Simulation summary

trigonal SnGeSi (space group #164) by HSEsol (remark: doubtful) -> calculated direct band gap 0.220 eV
HfPt2Se5Te (space group P3m1) by rVV10 -> bulk modulus 42 GPa
Cs2LiIrO6 (space group Fm-3m) by HSE -> calculated E_g 1.4 eV
rhombohedral tungsten disulfide, uniaxially strained by +1% along [11-20] by rev-vdW-DF2 (remark: without LO-TO splitting) -> ω_max(Γ) 423 1/cm; vs measured: unstrained WS2 (P63/mmc): highest zone-centre phonon = 438.3 cm⁻¹ (powder, 300 K, infrared reflectance)
CdYAl4 (space group Immm) by HSE -> calculated E_g 0.0 eV
tetragonal MgCaSe2 (space group #123) by LDA (remark: doubtful: it includes the strain energy of another functional's geometry) -> mixing energy relative to MgSe and CaSe in the Fm-3m structure 54.70 meV per atom
CuGa3As2Te2 (space group P-4m2) by HSE -> calculated direct band gap 0.953 eV
Ni3Zn3Ga (space group R-3m) by GGA-PBEsol -> bulk resistivity at room temperature 15 micro-ohm cm
hexagonal AlNiZnHf (space group #186) by HSE12s -> mean atomic volume 15 Å³/atom
SrRuCdH6 (space group Cm) by GGA-PBEsol (remark: doubtful: it relaxed to a cell whose proportions differ from the given one's by over 8%) -> static dielectric constant 15
hexagonal copper aluminum disulfide (space group #194), uniaxially strained by -1.2% along [11-20] by MACE-MPA-0+D3(BJ) (machine-learned potential) -> elastic strain energy 0.768 meV per atom, uniaxial normal stress (compression negative) -1.156 GPa
beta-strontium cyanamide by M05-2X -> calculated E_g 6.7 eV